Simulation summary

formula & space group & case & method & volume [Å³ per atom] & measured \\
\hline
Hg$_3$S$_2$Se & Cm, no. 8 & - & Stillinger-Weber (force field) & 26.1 & - \\
B2 TiRu & - & - & DFT (LDA) & 13.8 & volume = 14.42 Å³/atom (diffraction) \\
KLaSn2O6 & P4/mmm & -1% biaxial strain in the (110) plane & DFT-PBE & 13.6 & - \\
Na$_4$NiFe$_2$O$_6$ & C2/m, no. 12 & - & PBE+U & 14.0 & - \\
ordered Cd$_{0.5}$Hg$_{0.5}$Te & R3m, no. 160 & - & PET-OMat-S (machine-learned potential) & 36.7 & - \\
Pb$_2$ZrSnO$_6$ & P4mm, no. 99 & - & DFT (r2SCAN) & 14.2 & - \\
SnGeSi$_2$O$_8$ & Cmmm, no. 65 & biaxial ε$_∥$ = -0.8%, (001) plane & rigid-ion Morse (force field) & 9.4 & - \\
MnCoPd3Ni3 & P4mm & - & DFT-PBE & 13.0 & - \\
Li8CoO6 & P63cm & +1% uniaxial strain along [0001] & DFT-PBE & 9.5 & - \\
W$_3$NbS$_4$Se$_4$ & P3m1, no. 156 & - & PBE+D3(BJ) & 18.8 & - \\
HfZrTaO$_6$ & P$\bar{3}$m1, no. 164 & 0% unlike-species pairs, P$\bar{3}$m1 ordering & DFT-PBE & 10.8 & - \\
potassium palladium(II) chloride & P4/mmm, no. 123 & biaxial ε$_∥$ = +1.5%, (001) plane & DFT (LDA) & 26.1 & unstrained K2PdCl4 (P4/mmm): volume = 28.77 Å³/atom (diffraction) \\
Na$_{12}$Hg$_2$CuAgO$_8$ & Amm2, no. 38 & - & DFT (r2SCAN) & 17.8 & - \\
Fe3CoPt3Ni5 & Pmm2 & -2.25% biaxial strain in the (001) plane & DFT (r2SCAN) & 12.1 & - \\
SnSiO4 & P63 & -3% biaxial strain in the (0001) plane & DFT-PBE & 18.8 & - \\
MoIr & P$\bar{6}$m2, no. 187 & - & PW91 & 15.1 & MoIr (Pmma): volume = 14.64 Å³/atom (diffraction) \\
ScAl$_3$O$_6$ & P$\bar{3}$m1, no. 164 & biaxial ε$_∥$ = -2%, (0001) plane & PET-MAD-S 1.6 (machine-learned potential) & 9.5 & - \\
WTaIrPt & Pmm2, no. 25 & under 4 GPa & DFT-PBEsol & 15.1 & - \\
berlinite-type gallium orthophosphate & - & biaxial ε$_∥$ = +1.2%, (0001) plane & DFT-PBE & 13.8 & unstrained GaPO4 (P3121): volume = 12.60 Å³/atom (173 K, diffraction) \\
orthorhombic tridymite (silicon dioxide) & C222$_1$, no. 20 & ε_[001] = -1%, uniaxial & MACE-MPA-0 (machine-learned potential) & 15.7 & unstrained SiO2 (C2221): volume = 15.08 Å³/atom (diffraction) \\
Fe$_2$CoCu & Cmmm, no. 65 & - & MACE-MPA-0 (machine-learned potential) & 11.7 & - \\
ordered In$_{0.5}$Ga$_{0.5}$Te & I222, no. 23 & under 4 GPa & DFT (LDA) & 25.1 & - \\
PbHg$_5$SeTe$_5$ & P3m1, no. 156 & - & DFT-PBE & 37.6 & - \\
CSi$_2$ & C2/m, no. 12 & biaxial ε$_∥$ = -0.8%, (100) plane & DFT-PBE & 13.3 & - \\